DFT results

Within r²SCAN, Co<sub>2</sub>InTe<sub>3</sub> (space group I-4m2, tetragonal) is found to have a total magnetic moment per atom of 0.00 μB per atom.

ZnSe was studied in G0W0 from r2SCAN (with r2SCAN's spin-orbit coupling added), where its theoretical direct QP gap (G₀W₀+SOC) equals 2.65 eV and its theoretical difference between the direct and fundamental band gaps (G0W0+SOC) equals 0.00 eV.

ZnF<sub>2</sub> (space group I-42d, tetragonal) was studied in r2SCAN+U, where its V/N equals 23.4 Å^3/atom. Measurements on ZnF2 (P42/mnm) find a volume of 11.55 Å³/atom (diffraction).

Within r²SCAN, LiMgPt<sub>2</sub> (space group P4/mmm, tetragonal) (nonmagnetic calculation) is found to have a crystallographic density D<sub>x</sub> of 12.08 g/cc, a cohesive energy (E<sub>coh</sub>) of 4.40 eV atom⁻¹ and a total DOS at the Fermi energy of 0.28 per eV per atom.

RhNbI7 (space group C2/m) was studied in HSE, where its theoretical smallest direct band-gap energy E<sub>g</sub>,dir equals 1.11 eV.

Within GGA-PBEsol, Li<sub>11</sub>Sr<sub>2</sub>N<sub>5</sub> (space group Cmmm, orthorhombic) is found to have a fully quasi-harmonic average linear thermal expansivity at 300 K using the PBEsol functional of 13.4 ×10⁻⁶ K⁻¹ and a fraction of the positive thermal expansion canceled by negative-Grüneisen modes at 300 K (PBEsol) of 12 %.

Within HSE06+D3, Cs<sub>5</sub>(O<sub>2</sub>)F<sub>5</sub> (space group C2/m, monoclinic) is found to have a theoretical band-gap energy of 3.70 eV.

Within r²SCAN, Rh5Sn3 (space group P63/mcm) is found to have a V/N of 17.5 Å^3/atom.